DFT results

Sc4CP2 in Pbam, (100) surface, 12.9 Å film | HSEsol | D(E) averaged from about 0.2 eV below to about 0.2 eV above EF 0.536 states/eV per atom
NiRhNb in Amm2, (100) surface, 9.6 Å film | r2SCAN+rVV10 | D(E) averaged from about 0.2 eV below to about 0.2 eV above EF 0.744 states/eV per atom
NiRuY2 in P4/mmm, Hf incorporated on the Y sublattice, 1 in 16 | N12 | energy of substitution -0.5 eV
C14 ErMg2 | HSEsol | D(E) averaged from about 0.4 eV below to about 0.4 eV above EF 0.789 states/eV per atom | spin polarization P close to the Fermi level 12.68 % | maximum atom-resolved spin moment 3.184 Bohr magnetons; vs measured: ordered moment = 7.6 μB (for Er, 3.7 K, neutron powder diffraction)